Computed values

Calculations on Mo6CuZn3N2 in #155 with r2SCAN meta-GGA yield a G of 119 GPa and an elastic modulus of 307 GPa.

With r2SCAN meta-GGA, we obtain for Sc2GeO5 in #2 a formation energy from the elements of -3.10 eV per atom.

Calculations on SnSi9 in Cc with r2SCAN meta-GGA yield a formation energy from the elements of 0.05 eV per atom.

With r2SCAN meta-GGA, we obtain for Mo2PS2 in P63/mmc a formation energy from the elements of -0.83 eV per atom.

Calculations on Cu18In9Ga8IrO36 in P-3m1 with r2SCANh yield a calculated bandgap of 1.61 eV.

With r2SCAN meta-GGA, we obtain for Hf3SnO8 in #2 a static k value of 18.9. Experiment gives Hf3SnO8 (alloy, Pbcn) a static permittivity of 13 (dielectric measurement).

Calculations on Rb6OCl4 in #167 with r2SCAN meta-GGA yield a calculated direct gap Eg^dir of 2.15 eV.

Calculations on ScTi2Mo2Tc2 in #166 with r2SCAN meta-GGA yield an incompressibility of 174 GPa.